Simulation summary

r2SCAN+U gives CuMnF4 (Pc) a ΔEf of -2.39 eV/atom.

r2SCAN+U gives RuFe3Li4O8 (Pm) a net magnetization of 0.00 μ_B/atom.

r2SCAN meta-GGA gives HgGd3N (Pm-3m) a largest site-resolved magnetic moment of 7.02 Bohr magnetons, a saturation magnetisation μ_0M_s of 0.00 T, an abs(P(EF)) of 0.0 % and an energy gain of the FM state over the most stable alternative spin configuration of -3 meV per magnetic atom.

In the lab, CeCaF6 (hexagonal) shows a density of 5 g/cm³ (experimental density). r2SCAN meta-GGA predicts that CeCaF6 (P4_2/m) has a calculated density of 4.31 g/cm^3 and an E_coh of 5.49 eV/atom.

r2SCAN+rVV10 predicts that SnFeCsS3 (Fmmm) has a volume of 27.1 Å3/atom.

r2SCAN meta-GGA predicts that Y2CaS4 (Imma) has a net magnetization of 0.00 μ_B/atom.

DFT (PBE) gives AgSmGe (P6_3mc) a ΔEf of -0.63 eV/atom.

r2SCAN+U gives Cr2MgLiO7 (P1) (remark: the magnetic order is undecided) a largest site-resolved magnetic moment of 0.79 Bohr magnetons, a saturation magnetisation μ_0M_s of 0.09 T and an energy gain of the FM state over the most stable alternative spin configuration of 0.2 meV per magnetic atom.

When VN (Fm-3m) is measured, the formation enthalpy is -217.5 kJ/mol (298 K). DFT (PBE) gives VN (P6_3/mmc) a ΔEf of -1.05 eV/atom.

r2SCAN meta-GGA gives Mn4ZrAs2 (P4_2/mnm) a volume of 15.0 Å3/atom.

r2SCAN meta-GGA gives W4TaB3 (I4/mcm) (without spin polarization) a volume of 12.1 Å3/atom.

DFT (PBE) gives RbRhSb (P4/nmm) a ΔEf of -0.39 eV/atom.

r2SCAN meta-GGA predicts that PbCoSc (P6_3/mmc) has a bulk modulus B0 of 85 GPa.

r2SCAN meta-GGA gives TlZn2BePd6 (P4/nmm) a bulk modulus B0 of 159 GPa.

HSE06 hybrid DFT predicts that AgLuTe2 (R-3m) has a calculated direct band gap of 2.53 eV.

r2SCAN meta-GGA gives SnNbTi (P6_3/mmc) a largest site-resolved magnetic moment of 0.70 Bohr magnetons, a saturation magnetisation μ_0M_s of 0.18 T, an abs(P(EF)) of 65 % and an energy gain of the FM state over the most stable alternative spin configuration of 23 meV per magnetic atom.

HSE06 hybrid DFT gives MnLi2Cl4 (C2/m) a spin-alignment-induced bandgap narrowing in HSE06 of 0.68 eV and a HSE06 energy gap of the FM spin configuration of 4.66 eV.

DFT (PBE) gives Mn3Na2F8 (R-3m) a largest site-resolved magnetic moment of 4.19 Bohr magnetons, a saturation magnetisation μ_0M_s of 0.00 T and an energy gain of the FM state over the most stable alternative spin configuration of -9 meV per magnetic atom.

r2SCAN meta-GGA predicts that ReLa2LiO6 (P2_1/c) has a net magnetization of 0.00 μ_B/atom.

In the lab, V3Si (Pm-3n) shows a volume of 13.15 Å³/atom (diffraction). DFT (PBE) predicts that V3Si (P6_3/mmc) has a volume of 13.2 Å3/atom.

r2SCAN meta-GGA gives VO2 (Imma) a largest site-resolved magnetic moment of 0.86 Bohr magnetons, a saturation magnetisation μ_0M_s of 0.36 T, an abs(P(EF)) of 100 % and an energy gain of the FM state over the most stable alternative spin configuration of 42.9 meV per magnetic atom.

r2SCAN meta-GGA gives Li3Fe5O9 (P21) a largest site-resolved magnetic moment of 3.55 Bohr magnetons, a saturation magnetisation μ_0M_s of 0.00 T and an energy gain of the FM state over the most stable alternative spin configuration of -405 meV per magnetic atom.

DFT (PBE) gives LiFe2O2N (Cmc21) a largest site-resolved magnetic moment of 2.84 Bohr magnetons, a saturation magnetisation μ_0M_s of 0.00 T and an energy gain of the FM state over the most stable alternative spin configuration of -539 meV per magnetic atom.

HSE06 hybrid DFT gives LuLiS2 (R-3m) a calculated direct band gap of 4.25 eV.

r2SCAN+rVV10 predicts that TiOF2 (P4mm) has a volume of 14.2 Å3/atom.

DFT (PBE) gives LiSi (I4_1/a) a bulk modulus B0 of 52 GPa.

Experimentally, GeSb2Te4 (R-3m) has a formation enthalpy of -79.14 kJ/mol (layered tetradymite-like, 298 K, silver-saturated, extrapolated from 455-505 K, EMF of galvanic cells). r2SCAN+rVV10 gives hexagonal GeSb2Te4 (R-3m) a ΔEf of -0.10 eV/atom.

r2SCANh predicts that SnSO3 (R-3) has a calculated VBM–CBM gap of 2.84 eV.

r2SCAN meta-GGA gives Cs7FeO2 (P3) a calculated density of 2.04 g/cm^3, a ΔE vs. competing phases of 54 meV per atom, an E_coh of 2.19 eV/atom and a DOS at EF of 0.63 per eV per atom.

r2SCAN meta-GGA predicts that MnSbTe (P213) has a volume of 26.4 Å3/atom.

HSE06 hybrid DFT predicts that lutetium aluminum gallium garnet (Al2Ga3Lu3O12) has a ΔEf of -2.95 eV/atom.

When BiAsO4 (phase not stated) is measured, the formation enthalpy is -795.21 kJ/mol, or -1.3736 eV/atom (298.15 K). r2SCAN meta-GGA predicts that BiAsO4 (I4_1/amd) has a ΔEf of -1.41 eV/atom.